Computed values

With PBEsol, we obtain for Mg3CdHf4Au6 in Pm (remark: doubtful: the average over energy may be far from the value at the Fermi level itself, and can even change the other way) a density of states within about 0.4 eV of the Fermi energy of 0.601 states/eV per atom.

With SevenNet-0 (machine-learned potential), we obtain for BaRuSbO6 in P312 a GH of 30.06 GPa, a polycrystalline Young's modulus (Hill) of 80.48 GPa, a c11 of 152.1 GPa, a c12 of 86.03 GPa, a c13 of 52.02 GPa and a c33 of 97.96 GPa.

Calculations on Ru3Ni5 in Cmmm with PBEsol yield a calculated Eg of 0.00 eV.

With PBEsol, we obtain for Ca2Co3Au in R-3m an E_f of -0.08 eV atom⁻¹.

Calculations on YAgSi in P-62m with LDA yield a density of states within about 0.2 eV of the Fermi energy of 0.165 states/eV per atom.

With PBEsol, we obtain for BaAg2AlS4 in I-42m a volume of 22.0 Å^3/atom.

Calculations on Hf4Se7Te in P3m1 (on the lattice of Pt4Se7Te) with r2SCAN+D3(BJ) yield a density of states within about 0.4 eV of the Fermi energy of 0.171 states/eV per atom.

Calculations on SFMO in I4/m with mBEEF yield a magnetic moment of 0.40 μB/atom. Experiment gives Sr2FeMoO6 (I4/m) a saturation moment per atom of 0.35 μB (B-site ordered double perovskite, powder, 5 K, SQUID magnetometry).